DFT results

ScTiHfN (P-3m1, no. 164) | PET-MAD-S 1.6 (machine-learned potential) | minimum optical phonon frequency ω_min at the Γ point (imaginary modes negative) 44.20 1/cm
Hg2Mg2S3Te (Cm, no. 8) | PBEsol+D3 (remark: doubtful: it includes the strain energy of another functional's geometry) | E_form -0.70 eV per atom
CsLi2I3 (P-4m2, no. 115) | r²SCAN+SOC | cell volume per atom 38.2 A^3/atom
YAu4Ag2 (I4/mmm) | PET-MAD-S 1.6 (machine-learned potential) | C44 15.50 GPa | Hill-averaged Poisson ratio 0.392 | longitudinal wave velocity of the polycrystalline aggregate 3.276 km s⁻¹ | isotropic aggregate VS 1.379 km s⁻¹ | θD from elastic constants 172.6 K
FePO (P21/c) | DFT-LDA | magnetic moment 0.33 μ_B/atom
MoCu2Co (Cmcm) | MACE-MPA-0 (machine-learned potential) | minimum optical phonon frequency ω_min at the Γ point (imaginary modes negative) 59.34 1/cm
ZnCdTaN3 (Cm, no. 8) | DFT (PBEsol) | onset of the high-absorption region (α ≥ 10/μm) 2.914 eV | reflectivity R(λ = 589 nm) 25.77 % | RI at 589 nm 3.062 | imaginary refractive index (589 nm) 0.015 | RI at 193 nm 2.085 | imaginary refractive index (193 nm) 1.804
Ti5Co2 (C2/c, no. 15) | HSEsol | calculated band-gap energy 0.00 eV
ZrPt2S6 (C2/m), -1.5% uniaxial strain along [010] | rev-vdW-DF2 | cell volume per atom 19.7 A^3/atom
Zn4SeSTe2 (Aem2, no. 39) | Stillinger-Weber (force field) | energy relative to the ordered I-4 structure 1.328 meV per atom
Hg5S3SeTe (R3m, no. 160) | optB88-vdW (remark: doubtful) | DOS near EF (about ±0.2 eV) 0.320 states/eV per atom
Ga2SiGeO6 (P31m, no. 157), at a pressure of 12 GPa | TPSS | calculated band-gap energy 3.65 eV
CrCoF6 (R-3, no. 148) | WC (remark: doubtful: it includes the strain energy of another functional's geometry) | E_form -2.19 eV per atom
Ruddlesden-Popper barium orthostannate (I4/mmm, no. 139) | r2SCAN meta-GGA | cell volume per atom 16.5 A^3/atom; vs measured: volume 16.17 Å³/atom (diffraction)
Fe4PtPd (F-43m, no. 216) | BEEF-vdW (remark: doubtful: it includes the strain energy of another functional's geometry) | E_form -0.03 eV per atom
BaGe7P10 (P1, no. 1) | DFT (PBEsol) | CBM effective mass 0.37 m₀
K4Au2PBi (Amm2, no. 38), uniaxial [100] strain of -2% | r2SCAN meta-GGA | calculated Eg^dir 1.276 eV
Hf4ZrSe10, nanosheet | DFT-LDA | IP 5.82 eV
Hf3VS8 (R-3m, no. 166) | rev-vdW-DF2 | E_form -1.49 eV per atom
MgTa2O6 (magnesium tantalate) (Cmmm, no. 65) | PET-OMat-S (machine-learned potential) | cell volume per atom 11.8 A^3/atom; vs measured: MgTa2O6 (P42/mnm): volume 11.38 Å³/atom (diffraction)
Na2AlH5 (P4/mmm, no. 123), +3.6% biaxial strain parallel to (110), zero out-of-plane strain | HSE06 hybrid DFT | calculated band-gap energy 2.83 eV
Zr3RuSi3 (C2/m) | DFT (PBEsol) | calculated band-gap energy 0.00 eV
MgZnSe2 (R3m, no. 160) | r2SCAN meta-GGA | cell volume per atom 24.5 A^3/atom
CuAuAl2S4 (I-4, no. 82), at a pressure of 2 GPa | evGW0@r²SCAN | calculated Eg^dir 2.412 eV